Calculated properties

HSE06 with spin-orbit coupling where it matters, over all directions gives ZnGa4GeSi3O15 (space group P21/m, no. 11) (carriers: electrons) an effective mass of electrons of 0.48 m_e.
r2SCAN meta-GGA gives ScPt3 (space group R-3m) a bulk modulus B_0 of 215 GPa.
r2SCAN+rVV10 gives CaMg2Mn2(CN2)5 (space group P-1, no. 2) an E_form of -0.7 eV/atom.
r2SCAN meta-GGA gives the (01-18) surface of CrZr2VN4 (space group R-3m) a surface energy of 1.4 J m⁻².
r2SCAN meta-GGA predicts that intermetallic ScCo2 (space group P63/mmc, no. 194) has a cell volume per atom of 14 A^3/atom. When ScCo2 (Fd-3m) is measured, the volume is 13.63 Å³/atom (diffraction).
r2SCAN+D4 predicts that VO2F·H2O (space group P1, no. 1) has a bulk modulus B_0 of 33 GPa.
r2SCAN+rVV10 gives calcium mercury chloride (CaHg2Cl6) (space group P42/mnm, no. 136) a density ρ of 4.50 g/cm3, an energy relative to the most stable decomposition products of 55 meV/atom and a cohesive energy (E_coh) of 2.73 eV/atom.
HSE06 hybrid DFT predicts that MgIn2Ti(BO3)4 (space group R-3, no. 148) has a computed E_g (with SOC) of 3.45 eV, a density ρ of 4.54 g/cm3 and an energy relative to the most stable decomposition products of 59 meV/atom.
r2SCAN+rVV10 gives the (100) surface of lanthanum platinum antimonide (La2PtSb2) (space group I-42d, no. 122) a work function of 3.8 eV.
r2SCAN meta-GGA predicts that intermetallic Sc9Al (space group Amm2, no. 38) has a bulk modulus B_0 of 58 GPa.
r2SCAN meta-GGA predicts that the (11-20) surface of Zn6Ga2O9 (space group P-31m) has a surface energy of 1.0 J m⁻².
HSE06 hybrid DFT predicts that cesium bismuth telluride (CsBiTe2) (space group P63/mmc, no. 194) has a computed VBM–CBM gap of 1.6 eV.
HSE06 hybrid DFT predicts that GaAl3As2P2 (space group C2, no. 5) has a computed min. direct gap of 2.16 eV, a density ρ of 3.47 g/cm3 and an energy relative to the most stable decomposition products of 13 meV/atom.
r2SCAN meta-GGA predicts that lutetium indium oxide (LuIn3O6) (space group R32, no. 155) has an E_form of -2.3 eV/atom.
r2SCAN meta-GGA predicts that aragonite-type neodymium orthoborate (remark: without LO-TO splitting) has an ω_max(Γ) of 1405 1/cm.
r2SCAN meta-GGA gives Ni2GeSi (space group P21/c) an E_form of -0.4 eV/atom.